Calculated properties

## SnInCu (#216)
PET-MAD-S 1.6 (machine-learned potential) results
mean atomic volume: 21.4 Å³/atom

## NiCs2Te2 (#12)
GGA-PBEsol results
mean atomic volume: 35.4 Å³/atom

## BiCs3As6Se12 (#147)
r²SCAN results
formation energy from the elements: -0.54 eV per atom

## NiPd2Si4 (#12), uniaxial strain ε = -1.6% along [100]
r²SCAN results
cell length a: 6.327 angstrom
lattice parameter b: 3.747 angstrom
length of lattice vector c: 8.961 angstrom
mass per unit volume: 6.184 g/cm³
avg. NN distance r_NN: 2.390 angstrom
shortest bond length from Si to its first coordination sphere: 2.322 angstrom

## AuCuPd6 (#10)
EAM (force field) results
G_VRH: 45.39 GPa
E_VRH: 125.7 GPa
ν (Hill average): 0.385
polycrystalline longitudinal sound velocity: 4.376 km s⁻¹
v_t (polycrystal): 1.893 km s⁻¹
Debye temperature from elastic wave velocities: 259.7 K

## GaLiGeO4 (#82)
GGA-PBEsol results
wavenumber of the lowest-lying optical phonon at the Brillouin zone centre (negative if imaginary): 201.4 cm⁻¹

## NiSe2 (C2/m), +3.6% biaxial strain in the (001) plane
PBEsol+DMFT results
largest paramagnetic-state d-shell local moment at long times: 0.213 μ_B
maximum short-time (τ = 0) d-shell moment: 1.091 μ_B
mass enhancement m*/m: 1.322

## Cd3BeS4 (#121), uniaxial strain ε = +2% along [110]
rSCAN results
computed band gap: 2.03 eV

## N (P21), at 4 GPa
HSE06+D3(BJ) results
mean atomic volume: 14.6 Å³/atom

## PtCo3Fe4B4 (#38)
PET-OMat-S (machine-learned potential) results
G_VRH: 96.61 GPa
E_VRH: 254.4 GPa
ν (Hill average): 0.317
polycrystalline longitudinal sound velocity: 6.178 km s⁻¹
v_t (polycrystal): 3.200 km s⁻¹
Debye temperature from elastic wave velocities: 505.9 K

## Be7CdS5Se3 (#156)
GGA-PBEsol results
formation energy from the elements: -0.87 eV per atom

## RbLaSe2 (R-3m), on the lattice of RbLaS2
PBEsol+D3 results
hole effective mass (harmonic mean over directions): 0.537 m0
G_VRH: 24.58 GPa
E_VRH: 63.87 GPa
C11: 88.33 GPa
C12: 31.77 GPa

## BiKN2 (#227), fixed KTaN2 cell
r²SCAN results
R(589 nm): 25.39 %
refractive index at 589 nm: 2.450
extinction coefficient κ (λ = 589 nm): 1.110
refractive index at 193 nm: 1.920
extinction coefficient κ (λ = 193 nm): 1.014

## Zn3Mg2SSe4 (#160), +3% isotropic strain within the (10-10) plane
HSE results
computed band gap: 2.36 eV

## Al4CO4 (aluminium tetraoxycarbide) (#36), uniaxial strain ε = -0.5% along [100]
HSE results
computed band gap: 5.23 eV

## TiBi2CaO6 (#146), P = 8 GPa
HSE06+BSE results
binding energy E_bind of the lowest momentum-direct exciton: 0.399 eV
energy of the first bright exciton: 3.758 eV
n at 589 nm including e–h interaction: 2.685

## CuBa2LiP2 (#187)
PBE0-1/3 results
computed minimum direct band gap: 2.393 eV

## TlAgRb2F6 (#225)
M06-SX results
computed minimum direct band gap: 2.362 eV

## D0a Ni3Ta, uniaxial strain ε = +2% along [100]
SevenNet-l3i5 (machine-learned potential) results
strain energy per atom: 2.811 meV per atom
σ (uniaxial, tension positive): 3.709 GPa

## Ni4Hf8As3P (#8), +0.75% isotropic strain within the (001) plane
SevenNet-l3i5 (machine-learned potential) results
strain energy per atom: 0.909 meV per atom
mean biaxial stress (tension positive): 1.137 GPa

## Pt2VSe3Te3 (#8)
r2SCAN+rVV10 results
remark: doubtful: it includes the strain energy of another functional's geometry
formation energy from the elements: -0.44 eV per atom

## fcc titanium
PET-OMat-S (machine-learned potential) results
mean atomic volume: 17.2 Å³/atom
measured: Ti (P63/mmc): volume 17.64 Å³/atom (diffraction)

## Co2RhSc3 (#139), I4/mmm configuration, 67% heteroatomic pairs
r²SCAN results
remark: doubtful: the cells may be in different spin or electronic states, so their differences needn't come from the stated change
density of states N(E) averaged over approximately E_F ± 0.4 eV: 0.394 states/eV per atom

## C10H10Cl2CdN6O2 (#2), +2.4% isotropic strain within the (001) plane
r2SCAN+D3(BJ) results
mean atomic volume: 11.0 Å³/atom

## Cu2CaS2 (#164)
HSE results
computed band gap: 2.38 eV

## TlIrNbLi (#216)
GGA-PBEsol results
B_0: 167 GPa

## Sc4AgNi2Cd (R-3m)
r2SCAN+rVV10 results
formation energy from the elements: -0.31 eV per atom

## zavaritskite (bismuth oxide fluoride)
PBEsol+U results
computed minimum direct band gap: 3.003 eV
measured: band gap 3.6 eV (approximate value)

## ZnAs2Te (#160)
r2SCAN+D4 results
mean atomic volume: 25.0 Å³/atom

## ScAg2GaS4 (C2), C2 order
PET-MAD-S 1.6 (machine-learned potential) results
v_t (polycrystal): 1.733 km s⁻¹
Debye temperature from elastic wave velocities: 205.9 K

## TiS2 (titanium(IV) sulfide) (#166), P = 1 GPa
r2SCAN+D3(BJ) results
cell length a: 3.389 angstrom
length of lattice vector c: 18.31 angstrom
mass per unit volume: 3.064 g/cm³
avg. NN distance r_NN: 2.409 angstrom
shortest bond length from Ti to its first coordination sphere: 2.409 angstrom
distance from Ti to its farthest first-shell neighbor: 2.409 angstrom
measured: TiS2 (hexagonal, P-3m1) at ambient pressure: density 3.22 g/cm³

## BaNb2O6 (barium metaniobate) (#51), -1.6% isotropic strain within the (010) plane
r²SCAN results
strain energy per atom: 8.061 meV per atom
mean biaxial stress (tension positive): -5.449 GPa